Ca4Fe5Ni6 (P-62m) was studied in r2SCAN, where its magnetization M equals 1.12 μB/atom.
ordered Ta1.5Nb0.5S3 (#182) was studied in r2SCAN+rVV10, where its E_form equals -1.30 eV/atom.
the Sc4TeS4 (001) surface (#87) was studied in r2SCAN, where its r2SCAN molecular adsorption energy of H2 equals -0.17 eV.
CdSe2 (#113) was studied in r2SCAN+rVV10, where its magnetization M equals 0.00 μB/atom.
Within r2SCAN, Co3NiAs12 (R-3) (remark: the magnetic order is undecided) is found to have a largest local moment of 0.20 μB, a saturation magnetisation μ_0M_s of 0.03 T, an absolute spin polarisation at the Fermi level of 21 % and a magnetic energy difference ΔE = E_other − EFM (lowest-energy other order) of 2 meV per magnetic atom.
Within r2SCAN+rVV10, against HSE06's band edges, hydrogen at an interstitial site in Al2MgSbAsSe4 (#156) is found to have a defect donor level below the conduction band edge of 1.21 eV, an acceptor ionisation energy (EA − EV) of 0.73 eV, a depth of the deepest CTL from the closest band edge of 0.73 eV and a formation energy of H_i⁺ at the VBM of 0.66 eV.
Within r2SCAN, Nb3Ir (Pm-3n) is found to have an E_form of -0.49 eV/atom.
Within HSE06, Ba2WO5 (Pnma) is found to have a theoretical direct gap Eg^dir of 4.32 eV and a theoretical band gap with SOC of 4.25 eV. Experimentally, Ba2WO5 (Pnma) has a band gap of 3.9 eV (powder, UV-vis diffuse reflectance).
Within r2SCAN, Ga2ZnGeP4 (#121) is found to have a magnetization M of 0.00 μB/atom.
HgCaC4 (#69) was studied in r2SCAN+rVV10, where its bulk elastic modulus equals 102 GPa.
Within HSE06, Ga7Hg16Ag8GdS32 (#111) is found to have a theoretical E_gap of 1.24 eV.
Within r2SCAN, Cu6La9Sr2BaN12 (#12) is found to have a surface energy for the energetically favored orientation and termination of 0.51 J m⁻² and a work function Φ for the most stable facet and termination of 1.54 eV.
BiSbO4 (#52) was studied in HSE06, where its theoretical direct gap Eg^dir equals 4.28 eV, its theoretical band gap with SOC equals 3.99 eV, its density equals 8.14 g cm⁻³ and its decomposition energy (negative if stable) equals -68 meV per atom.
Hf8RbN9 (#164) was studied in r2SCAN, where its theoretical E_gap equals 0.00 eV.
the TiAlTe3Cl (0001) surface (#164) was studied in r2SCAN+D4, where its surface energy γ equals 0.07 J m⁻².
RhGeO4 (#65) was studied in r2SCAN, where its E_form equals -1.32 eV/atom.
Within r2SCAN, Zr2Ca3O7 (#36) is found to have a bulk elastic modulus of 144 GPa.
Within PBEsol, the Zn12As7Te2 (40-1) surface (#12) is found to have a surface energy γ of 0.42 J m⁻².
the Ti4RhSe8 (0001) surface (#164) was studied in RPBE, where its RPBE ΔE_ads(*H) equals 0.13 eV.
Within HSE06, TiGeSiO6 (#150) is found to have a V/N of 9.0 Å³ per atom.
Within r2SCAN, Y11Ni60C6 (Im-3m) is found to have a magnetization M of 0.14 μB/atom.
WSi2N4 (#194) was studied in r2SCAN+rVV10, where its density equals 6.74 g cm⁻³, its decomposition energy (negative if stable) equals 31 meV per atom and its cohesion energy equals 6.46 eV/atom.
Be3HgTe4 (#186) was studied in r2SCAN+rVV10, where its modulus of rigidity equals 31 GPa and its Young's modulus of elasticity equals 77 GPa.
the Al2MgO4 (112) surface (#141) was studied in r2SCAN (remark: may be polar), where its surface energy γ equals 1.73 J m⁻². In experiments on Al2MgO4 (spinel, Fd-3m), the mean surface energy is 1.8 J/m² (surface enthalpy, average over faces, derived indirectly, oxide melt solution calorimetry).
the MnCo2N3 (010) surface (#44) was studied in r2SCAN, where its surface energy γ equals 1.45 J m⁻².
NiAs-type MnSb was studied in r2SCAN, where its V/N equals 21.6 Å³ per atom. In the lab, it shows a volume of 21.42 Å³/atom (diffraction).
Within r2SCAN, InAlO3 (R-3) is found to have a V/N of 10.5 Å³ per atom.
the Ni2AcAs2 (101) surface (#139) (without spin polarization) was studied in r2SCAN, where its surface energy γ equals 0.92 J m⁻².
Within r2SCAN, AlAuCu3 (#198) is found to have an E_form of -0.14 eV/atom.
MnAg2Na4Cl8 (#139) was studied in r2SCAN+rVV10, where its magnetization M equals 0.00 μB/atom.
Within r2SCAN, rutile HfO2 (#136) is found to have an E_form of -3.79 eV/atom. Measurements on HfO2 (phase not stated) find a formation enthalpy of -1114 kJ/mol (298 K).
Within r2SCAN+rVV10, Nb2WMo2O14 (C2/m) is found to have an E_form of -2.42 eV/atom.